Task: estimate the HSE06 result for Na$_{2}$ZnPo$_{2}$ in Ibam.
Answer: calculated energy gap 1.6 eV

Experimentally, LiOH (P4/nmm) has a volume of 9.08 Å³/atom (diffraction).
Task: estimate the r2SCAN+rVV10 result for LiOH (anhydrous lithium hydroxide) in P4/nmm.
Answer: average volume per atom 8 Å3/atom

Task: estimate the HSE06 result for K$_{2}$ScInSe$_{4}$ in P2/m.
Answer: calculated energy gap 1.6 eV

Task: estimate the PBE result for TbPt3Be2 in P6/mmm.
Answer: average volume per atom 15 Å3/atom

Q: What does r2SCAN give for GdHfN2 in R-3m?
A: The crystal density is 11.47 g/cm³, the energy of cohesion is 6.89 eV/atom and the density of states at the Fermi level is 0.23 per eV per atom.

Task: estimate the r2SCAN result for Ca$_{3}$PtSi$_{5}$ in P-62m.
Answer: magnetic moment per atom 0.0 μ_B/atom

Q: What does r2SCAN+rVV10 give for GdOBr (gadolinium oxide bromide) in P4/nmm?
A: The calculated min. direct gap is 4.21 eV.

Task: estimate the PBEsol+U+V (U and V by linear response) result for Cu2(CO3)Br2 in C2 (element: Cu).
Answer: PBEsol+U+V max. site moment 0.62 μB